First-principles data

Compound; Space group; Case; Theory; Result; observed
cadmium monosulfide; No. 186; keeping the CdSe lattice; HSE06; calculated bandgap 1.92 eV; unstrained CdS (P63mc): band gap 2.42 eV (bulk)
YRu2P2; I4/mmm; -; WC; average volume per atom 15.4 Å3/atom; -
NaCl-type stannous selenide; -; -; LDA; average volume per atom 25.7 Å3/atom; volume 27.27 Å³/atom (diffraction)
wurtzite aluminium nitride; -; -; PBE+D3(BJ); average volume per atom 10.4 Å3/atom; volume 10.43 Å³/atom (diffraction)
ruthenium monoaluminide; No. 194; keeping the AgAl lattice; PBEsol; calculated bandgap 0.00 eV; unstrained RuAl (Pm-3m): band gap 0 eV (metallic, no gap)
ordered In0.5Al0.5P; No. 156; -; RPBE; softest optical mode frequency at q = 0 (negative if unstable) 79.17 cm-1; -
TaPt2Al; No. 123; -; PBE; "mean density of states in a window of roughly ±0.2 eV centred on E_F 0.648 states/eV per atom; avg. Fermi velocity v_F 4.581 10⁵ m/s"; -
Ti3Mo3Al2; No. 155; -; PBEsol; softest optical mode frequency at q = 0 (negative if unstable) 97.78 cm-1; -
LaMo2B2; No. 139; -; r²SCAN+rVV10; ρλ product along [001] 98.10 10⁻¹⁶ Ω m²; -
AgCuAl; No. 216; -; rev-vdW-DF2; average volume per atom 17.3 Å3/atom; -
AgPb; No. 123; -; TPSS; average volume per atom 23.4 Å3/atom; -
CaMg2SbAs; No. 164; 2/2 superlattice; PBEsol; ΔE_f -0.81 eV/atom; -
YAlNAs; No. 156; -; PBEsol; calculated bandgap 1.62 eV; -
rocksalt barium monoselenide; -; -3% strain along [111], no Poisson relaxation; PBEsol; "strain energy E_s 6.562 meV atom⁻¹; stress along the uniaxial loading direction (positive for tension) -1.857 GPa"; -
ZrNbCN; No. 109; -; PBEsol; "C33 588.1 GPa; C44 141.5 GPa; polycrystalline Poisson's ratio ν (Hill average) 0.235; polycrystalline longitudinal elastic wave velocity v_l 8.305 km/s; polycrystalline transverse sound velocity 4.887 km/s; Debye temperature Θ_D from the average sound velocity 714.9 K"; -
L12 Pt3In; -; biaxially strained by -1.5% in the (001) plane; vdW-DF-C09; "mean density of states in a window of roughly ±0.2 eV centred on E_F 0.742 states/eV per atom; avg. Fermi velocity v_F 3.919 10⁵ m/s; strain energy E_s 6.218 meV atom⁻¹; average in-plane stress (tensile positive) -4.248 GPa"; -